DFT results

| compound | symmetry | system | method | remark | result | observed |
|---|---|---|---|---|---|---|
| boron-doped wurtzite GaN (12.5% of cation sites) | - | no applied stress, one SQS realization with cell contents Ga42B6N48 | DFT-LDA | not checked against measurements | lattice parameter a 3.075 Å; lattice constant c 5.022 Å | - |
| MoPt2 | Immm, orthorhombic | - | r2SCAN meta-GGA | the lattice has imaginary phonons at 295 K in one or more functionals | lattice parameter a 2.760 Å; unit cell dimension b 3.9544 Å; lattice parameter c 8.3083 Å | a = 2.748, b = 3.915, c = 8.238 Å (diffraction, on the paper's own axes) |